Computed values

(112̄0)-oriented wurtzite BP surface [P6₃mc], t_film = 11.2 Å
functional: PBE
mean nearest-neighbour distance: 1.925 Å
extent of the slab's atomic coordinates along the surface normal: 9.707 Å
separation of the closest pair of atoms: 1.864 Å

(110)-oriented half-Heusler ZrNiSn surface [F4̄3m], t_film = 10.7 Å
functional: LDA
surface formation energy: 2.25 J m⁻²

CdSn2Te3 [P-3m1], (10-10) surface, 7.8 Å film
functional: PBE
VBM depth below vacuum: 4.64 eV

NiCuAl₃ intermetallic [P3̄m1]
functional: r2SCAN
atomic volume: 14.0 Å3/atom

4Hc-TaSe₂, sheet, 2 ML
functional: r2SCAN
workfunction: 5.55 eV
measured: TaSe2 (P63/mmc): work function = 5.5 eV (film, 4 layers, in-situ ultraviolet photoemission)

TiWAl intermetallic [Fmm2], (001)-oriented surface, t_film = 7.0 Å
functional: PBEsol
computed VBM–CBM gap: 0.00 eV

Fe₃Co₂Pd intermetallic [Cmmm]
functional: MACE-MPA-0 (machine-learned potential)
remark: doubtful: it relaxed to a cell whose proportions differ from the given one's by over 8%
atomic volume: 12.5 Å3/atom

InGaNAs [P3m1]
functional: PBE
atomic volume: 19.7 Å3/atom